Calculated properties

Experimentally, unstrained ZnTe (F-43m) has a band gap of 2.39 eV (2 K). Within r²SCANh, hexagonal ZnTe in P6₃mc (uniaxially strained by -1% along [0001]) is found to have a computed minimum vertical band gap of 2.563 eV.

HfSnO4 in P21212 was studied in PBE, where its computed minimum vertical band gap equals 3.171 eV.

Measurements on GeO2 (P3221) find a band gap of 6.6 eV (hexagonal, quartz type). alpha-quartz GeO2 in P3221 was studied in WC, where its computed minimum vertical band gap equals 3.270 eV.

Experimentally, unstrained Si3N4 (cubic spinel, Fd-3m) has a band gap of 4.8 eV (powder, soft X-ray absorption and emission spectroscopy). beta-Si₃N₄ in P6₃/m (biaxially strained by +2.25% in the (0001) plane) was studied in PBEsol, where its computed minimum vertical band gap equals 4.363 eV.

trigonal HfZrSe₄ in P-3m1 (under biaxial strain of +2.25% in the (0001) plane, other dimensions fixed) was studied in revPBE, where its computed minimum vertical band gap equals 0.878 eV.

Within PBE, trigonal Ba₃SnNb₂O₉ in P-3m1 (sheared by +2.25% between the [11-20] and [1-100] axes) is found to have a computed minimum vertical band gap of 1.161 eV.

Within HSEsol, Sc3InAl2N6 in Cm (-1.5% biaxial strain in the (001) plane) is found to have a computed minimum vertical band gap of 2.285 eV.

Within HSE06, rhombohedral KLiTa₂O₆ in R3 (biaxially strained by -0.75% in the (0001) plane) is found to have a computed minimum vertical band gap of 4.419 eV.

Within HSE06@PBE, trigonal Hf₄S₇Se in P3m1 (biaxially strained by -1.5% in the (0001) plane) is found to have a computed minimum vertical band gap of 1.629 eV.

rhombohedral AlB₂N₃ in R-3c was studied in HSEsol, where its computed minimum vertical band gap equals 4.051 eV.

Within HSE06@PBE, Ge2Si3 in C2/m (+2% biaxial strain in the (001) plane) is found to have a computed minimum vertical band gap of 1.310 eV.

Within HSE06@PBE, GaB2N2P in P3m1 (at 15 GPa) is found to have a computed minimum vertical band gap of 2.548 eV.

Within HSE06@PBE, monoclinic ZrMo₂O₈ in C2/c (uniaxially strained by +2% along [100]) is found to have a computed minimum vertical band gap of 4.684 eV.

As measured, YN (Fm-3m) has a smallest direct gap of 1.45 eV (powder, optical absorption edge). Within B3LYP, hexagonal YN in P6₃/mmc (starting from the wurtzite structure) is found to have a computed minimum vertical band gap of 2.475 eV.

Within HSE06, scheelite-type AgTcO4 in I41/a (+3% uniaxial strain along [001]) is found to have a computed minimum vertical band gap of 2.936 eV.

KLaHf2O6 in Amm2 was studied in WC, where its computed minimum vertical band gap equals 3.662 eV.